Calculated properties

According to r2SCAN, Nb<sub>3</sub>W<sub>4</sub>Mo [P4/mmm] has a density of states N(E) averaged over approximately E<sub>F</sub> ± 0.2 eV of 0.470 states/eV per atom.

At the HLE17 level, SnSi3 [P-6m2] shows a computed bandgap energy of 0.00 eV.

When Ba2As (I4/mmm) is measured, the volume is 38.07 Å³/atom (diffraction). At the PBEsol level, Ba<sub>2</sub>As [I4/mmm] shows a volume of 35.7 A^3/atom.

Experimentally, unstrained Cu2CdSnTe4 (I-42m) has a highest zone-centre phonon of 196 cm⁻¹ (powder, Raman). At the GAM level, Cu2CdSnTe4 [I-42m] (+2.25% uniaxial strain along [100]) (remark: without LO-TO splitting) shows a highest-frequency Γ mode without LO–TO splitting of 164 1/cm.

At the HSE06+D3(BJ) level, PtPdTe3S [P3m1] shows a density of states N(E) averaged over approximately E<sub>F</sub> ± 0.2 eV of 0.296 states/eV per atom.

According to PET-OMAD-S (machine-learned potential), Na<sub>2</sub>SrBr<sub>4</sub> [C2/m] has a formation energy per atom of -1.88 eV atom⁻¹.

At the PBEsol level, TaSnSe<sub>2</sub> [P-6m2] (-2.25% strain applied along the [1-100] axis) (remark: without LO-TO splitting) shows a highest-frequency Γ mode without LO–TO splitting of 285 1/cm.

According to PBEsol, FeNiPd<sub>7</sub> [Fmm2] has a bulk modulus of 203 GPa.

According to r2SCAN, CsInCl<sub>2</sub> [C2/c] (at the lattice parameters of CsInBr<sub>2</sub>) has a mean nearest-neighbour (NN) spacing of 2.940 Å and an average nearest-neighbor distance at the 5-coordinate Cl site of 3.398 Å.

According to OFR2, TaCrC [P3m1] (+1.5% biaxial strain in the (11-20) plane, other dimensions held) has a density of states N(E) averaged over approximately E<sub>F</sub> ± 0.2 eV of 0.468 states/eV per atom and an average v<sub>F</sub> of 3.682 10⁵ m/s.

According to PET-MAD-S 1.6 (machine-learned potential), HfZrTi<sub>2</sub>N<sub>4</sub> [Pmm2] has a formation energy per atom of -1.88 eV atom⁻¹.

According to r2SCAN, AlB<sub>4</sub>N<sub>5</sub> [I-4m2] (-1% strain applied along the [110] axis) has an energy difference ΔE with respect to the unstrained lattice of 1.211 meV atom⁻¹ and a longitudinal stress in uniaxial tension (+) or compression (−) of -5.380 GPa.

At the PBEsol level, Sr<sub>2</sub>CuZn [R3m] (+1.2% strain applied along the [11-20] axis) shows a density of states N(E) averaged over approximately E<sub>F</sub> ± 0.2 eV of 0.661 states/eV per atom, an average v<sub>F</sub> of 5.006 10⁵ m/s, an energy difference ΔE with respect to the unstrained lattice of 0.328 meV atom⁻¹ and a longitudinal stress in uniaxial tension (+) or compression (−) of 0.316 GPa.

At the PBEsol level, CaB<sub>2</sub>Te<sub>4</sub> [Cccm] (remark: without LO-TO splitting) shows a highest-frequency Γ mode without LO–TO splitting of 637 1/cm.

According to PBEsol, Mg2CdZn2Te5 [R3m] has a single-crystal elastic constant C13 of 27.60 GPa, a single-crystal elastic constant C33 of 73.99 GPa, a single-crystal elastic constant C44 of 12.09 GPa, a Voigt-Reuss-Hill Poisson ratio ν<sub>VRH</sub> of 0.338, a longitudinal sound speed in the polycrystalline material of 3.534 km s⁻¹ and an isotropic aggregate V<sub>S</sub> of 1.748 km s⁻¹.

According to PET-OMat-S (machine-learned potential), MgScIrNi [F-43m] (remark: without LO-TO splitting) has a highest-frequency Γ mode without LO–TO splitting of 304 1/cm.

At the PBEsol+DMFT level, MnPtNi<sub>4</sub> [Cmmm] shows a max. long-lived d moment (PM state) of 3.691 μB and a maximum instantaneous local moment of a d shell of 3.830 μB.

At the PBEsol level, Na<sub>3</sub>HCl<sub>2</sub> [P-3m1] shows a formation energy per atom of -1.28 eV atom⁻¹.

At the r2SCAN level, In<sub>2</sub>SSe<sub>2</sub> [Imm2] (remark: doubtful) shows a hole effective mass m<sub>h</sub>* harmonically averaged over directions of 1.290 m_e.

At the PBEsol+DMFT level, PdAgO2 [Pmmm] (+2% biaxial strain in the (001) plane, other dimensions held) shows a computed bandgap energy of 0.00 eV.

At the vdW-DF2 level, SrCu<sub>2</sub>Ga [C2/m] (remark: without LO-TO splitting) shows a highest-frequency Γ mode without LO–TO splitting of 195 1/cm.

According to PBEsol, KTaO3 [Pm-3m] (+3.6% shear strain between [110] and [001]) has an energy difference ΔE with respect to the unstrained lattice of 5.106 meV atom⁻¹ and a σ<sub>shear</sub> of 3.591 GPa.

At the PBEsol level, CdHgZn2Se4 [P3m1] (at 2 GPa) shows a computed bandgap energy of 0.16 eV.

According to PET-OMat-S+D3(BJ) (machine-learned potential), MgCdZnTe<sub>2</sub>Se [C2] has a volume of 29.7 A^3/atom.